First-principles data

tetradymite (Bi2Te2S) (space group R-3m) | r2SCAN+rVV10 | cell volume per atom 31.9 Å³/atom [expt.: volume 32.48 Å³/atom (diffraction)]
Fe2GdBaO5 (space group Pmma) | r2SCAN+U | E_form -2.58 eV per atom
Be2Ni4KAs2 (space group P4/mmm) | r2SCAN meta-GGA | theoretical band gap Eg 0.00 eV
CsAsF4 (space group P-421m) | r2SCAN meta-GGA | E_form -2.56 eV per atom